DFT results

Calculations on a Fe-for-Cu substitution (Fe_Cu) (11-fold site) in rhombohedral Cu4Sc2YMg [R-3m] (1 out of 16) with DFT-r2SCAN yield a cell parameter a of 4.560 Å, a c-axis length of 23.18 Å, an average distance from the impurity site to the 11 nearest atoms of 2.938 Å and a change in average atomic volume of -1.256 %.

With DFT-PBEsol, we obtain for the tetragonal Pt8Ir(001) surface [I4/mmm] (3.9 Å thin film) a work function φ of 5.85 eV.

With r2SCAN+D3(BJ)-ATM, we obtain for Ga substituting for Zn in BaLa2ZnO5 [I4/mcm] (1 in 4) a calculated largest spacing between adjacent energy levels near the Fermi level of 3.570 eV and a calculated highest occupied to lowest unoccupied eigenvalue gap of 0.000 eV. Experiment gives BaLa2ZnO5 (I4/mcm) an optical gap of 4.7 eV (roughly, from a Tauc plot for an indirect gap, at an unstated temperature, by diffuse reflectance, on a powder).

Calculations on a neutral Zn-on-La antisite in LaAg2Zn [R-3m] (32-atom cell) with DFT-PBEsol yield a DOS within ~0.4 eV of EF of 0.586 states/eV per atom.

With DFT (LDA), we obtain for the neutral Sb vacancy (V_Sb) (site 1 of 4) in monoclinic ordered InAs0.2Sb0.8 [Cm] (30-atom cell, μi = μi(pure element)) (remark: doubtful: it includes the strain energy of another functional's geometry) an energy of formation of 2.65 eV.

With DFT-r2SCAN, we obtain for the neutral Ga vacancy (V_Ga) (site 3 of 3) in tetragonal Ga4AgIr3La2 [P-4m2] (30-atom simulation cell) a DOS within ~0.4 eV of EF of 0.603 states/eV per atom.

With HSEsol, we obtain for the neutral S vacancy (V_S) in a sheet of AlSCl (36-atom simulation cell) (remark: doubtful) an E_vac − E_VBM of 8.26 eV.

With DD-PBE0, we obtain for a S-for-O substitution (S_O) (next to 4 La) in tetragonal NbLa2O5 [I4/m] (1 out of 20) a calculated largest spacing between adjacent energy levels near the Fermi level of 2.966 eV and a calculated highest occupied to lowest unoccupied eigenvalue gap of 2.966 eV.

With HLE17, we obtain for monoclinic ordered HfS1.5Te0.5 [Pm] a calculated Eg of 0.22 eV.

With HISS, we obtain for the tetragonal BiIn2Ti5(100) surface [I4/mmm] (10.4 Å thin film) a work function φ of 4.20 eV.

With DFT-HSE06, we obtain for trigonal Co7Rh5 [P3m1] a DOS within ~0.4 eV of EF of 0.451 states/eV per atom, a spin polarization near the Fermi level of -33.27 % and a largest on-site spin moment of 2.403 Bohr magnetons.

Calculations on the monoclinic Ge4C(110) surface [C2/m] (14.4 Å thin film) with DFT-PBEsol yield an E_vac − E_VBM of 4.40 eV.

With HSEsol, we obtain for the tetragonal NiCoScGe2(100) surface [I-4m2] (3.8 Å thin film) (remark: doubtful) a work function φ of 4.27 eV.

Calculations on Zn substituting for Pd in LaPdP [P63/mmc] (1 in 8) with DFT-r2SCAN yield a cell parameter a of 4.242 Å, a c-axis length of 8.159 Å, an average distance from the impurity site to the 3 nearest atoms of 2.402 Å and a change in average atomic volume of 0.305 %.

Calculations on the monoclinic ordered In0.4Al0.6As(010) surface [Cm] (4.1 Å thin film) with DFT-HSE06 yield a surface energy σ of 0.54 J/m2.

With HISS+SOC, we obtain for a 2D sheet of monoclinic PtSn2Hf2Se10 [Cm] (layer count 2) an electron affinity χ of 4.82 eV.